In the lab, GeTe (R3m) shows a band gap of 0.6 eV (distorted rock salt). rhombohedral germanium monotelluride was studied in DFT-HSE06, where its computed band gap equals 0.7 eV. Within DD-PBE0, MgCd3S4 in P-43m (-1.6% isotropic strain within the (001) plane) is found to have a computed band gap of 3.0 eV. Within DFT-HSE06, Ra3SrSe4 in Cmmm (on the lattice of Ra3SrS4) is found to have a computed band gap of 2.7 eV. Pt2S2SeTe in Pm (shear strain of +0.75% between the [010] and [100] directions) was studied in HSE06+D3(BJ), where its computed band gap equals 0.0 eV. Within DFT-HSE06, SrH4O2Br2 in C2/m is found to have a computed band gap of 5.9 eV. Ge3S4Te2 in P-3m1 was studied in r2SCAN+rVV10, where its computed band gap equals 0.0 eV. SnSi5 in I-4m2 (uniaxial strain ∥ [110]: +3.6%, transverse dimensions constant) was studied in rMGGAC, where its computed band gap equals 0.6 eV. CaTiN2 in P4/nmm (fixed CaHfN2 cell) was studied in DSH, where its computed band gap equals 2.6 eV.